Calculated properties

Task: estimate the r2SCAN+rVV10 result for LuLaTe6 in No. 38.
Answer: bulk modulus 45 GPa

Q: What does r2SCAN with the RPA's correction give for a neutral O vacancy in Al2Si2O7 in C2/c?
A: The energy of a vacancy of O with the RPA's correction is 5.97 eV.

Task: estimate the r2SCAN result for NiMn3 in No. 194.
Answer: bulk modulus 114 GPa

Q: What does HSE06 give for alpha-ruthenium tetraphosphide in No. 14?
A: The calculated least direct gap is 1.60 eV and the calculated band gap with spin-orbit coupling is 1.48 eV.
Experimentally, it has a band gap of 0.38 eV (r, CdP4 type, powder, 300 to 500 K, thermal gap, twice the resistivity activation energy, resistivity vs temperature).

Task: estimate the r2SCAN result for Zr3TaSe8 in R-3m.
Answer: density 5.71 g/cm³, energy above competing phases 35 meV/atom, cohesive energy 5.15 eV/atom and states at Fermi level 0.39 per eV per atom

Task: estimate the r2SCAN result for Pt12LaB6 in No. 36.
Answer: net magnetic moment 0.00 μB/atom

Task: estimate the r2SCAN+rVV10 result for Bi24NbSb7S48 in P1.
Answer: largest atomic moment 1.16 μB, magnetisation 0.00 T and lead of parallel spins over the best other order -1.9 meV per magnetic atom

Task: estimate the HSE06 result for Nb14Ba13O42 in No. 2.
Answer: formation energy -2.91 eV/atom

Task: estimate the rev-vdW-DF2 result for Cu(NH3)2(C2N3)2 in P21/c.
Answer: density 1.79 g/cm³ and energy above competing phases 234 meV/atom

Task: estimate the r2SCAN result for Al2Hf in No. 227.
Answer: density 7.52 g/cm³, energy above competing phases -47 meV/atom, cohesive energy 5.02 eV/atom and states at Fermi level 0.23 per eV per atom
Measurements on Al2Hf (P63/mmc) find a density of 7.532 g/cm³ (X-ray).

Task: estimate the HSE06 result for KHoTe4 in P4/nbm (remark: 4f levels left out).
Answer: calculated band gap 0.63 eV

Q: What does r2SCAN give for Hg3La in No. 194?
A: The volume is 25.9 Å³/atom.

Q: What does r2SCAN give for Sn16MnCa47O16 in No. 139?
A: The volume is 22.2 Å³/atom.

Task: estimate the r2SCAN result for RuCd7Ag16Si8O32 in No. 1.
Answer: density 6.41 g/cm³, energy above competing phases 99 meV/atom and cohesive energy 4.38 eV/atom

Task: estimate the r2SCAN result for AlSrGeH in No. 156.
Answer: volume 19.4 Å³/atom

Q: What does r2SCAN give for mercury(II) molybdate(123) in No. 88?
A: The surface energy is 0.39 J/m2.

Task: estimate the r2SCAN+rVV10 result for CaSb2F8 in No. 12.
Answer: bulk modulus 33 GPa

Q: What does DD-RSH-CAM give for Hg3TeI4 in No. 9?
A: The calculated band gap by DD-RSH-CAM is 2.76 eV.

Q: What does HSEsol give for Hg7MgCs16I8Br24 in No. 8?
A: The calculated band gap is 3.61 eV.

Task: estimate the r2SCAN result for IrSr2O3 in No. 71.
Answer: bulk modulus 121 GPa

Q: What does r2SCAN give for ZrCaP2 in No. 166?
A: The net magnetic moment is 0.00 μB/atom.

Task: estimate the r2SCAN result for the (105) surface of Mg4Ag5In in P4/mmm.
Answer: surface energy 0.86 J/m2

Q: What does RPBE give for cubic pyrochlore cadmium pyroniobate (compare: mixture)?
A: The volume in RPBE is 13.47 Å³ per atom and the formation energy in RPBE is -1.961 eV per atom.
When it is measured, the volume is 12.67 Å³/atom (diffraction).

Q: What does optB86b-vdW give for nickel(II) telluride in No. 166?
A: The density is 7.37 g/cm³, the energy above competing phases is 25 meV/atom and the states at Fermi level is 0.70 per eV per atom.
Measurements on NiTe (NiAs type, P63/mmc) find a density of 8.08 g/cm³ (powder, pycnometry).